First-principles data

| Compound | Symmetry | Case | Theory | Theoretical minimum direct band gap [eV] | measured |
|---|---|---|---|---|---|
| In7PSb6 | #119 | - | HSEsol | 0.200 | - |
| Cu2GaAlOSe3 | P1 | - | r2SCANh | 1.214 | - |
| ZnLuPO | #166 | - | r2SCAN-L | 1.314 | - |
| powellite (MoCaO4) | - | - | HSE06 | 5.066 | band gap = 4.76 eV (single crystal, optical absorption edge) |
| Al4C2SSe | I-4 | - | GW (G0W0 from r2SCAN) | 2.466 | - |
| Al3BN4 | #215 | pressure: 3 GPa | rMGGAC | 4.199 | - |
| Cd2Cs2SSe2 | #12 | (100)-plane biaxial strain: +2%, cell clamped out of plane | GW (G0W0 from r2SCAN) | 2.637 | - |
| Ca4Nb2S9 | P63/m | - | DD-RSH-CAM | 2.874 | - |
| Bi2Mg2O7 | #12 | same cell size and shape as Mg2V2O7 | HSEsol | 2.250 | - |
| Li2SiSSe2 | Cmc21 | - | HSE06 | 3.515 | - |
| BP | #187 | -2% [1-100] uniaxial strain | rVV10 | 0.804 | BP (F-43m): smallest direct gap = 4.25 eV (film, photo- and electroreflectance) |
| Sc2InAlN4 | P2/m | - | HSE06 | 2.708 | - |
| BeS | #136 | -0.5% [001] uniaxial strain | LDA (VWN) | 3.747 | - |
| Cd3MgO4 | #215 | - | r2SCAN | 0.883 | - |
| Ga3BP4 | R3m | at 10 GPa | r2SCAN | 1.190 | - |
| Al3Ga2P5 | #119 | pressure: 3 GPa | OFR2 | 1.628 | - |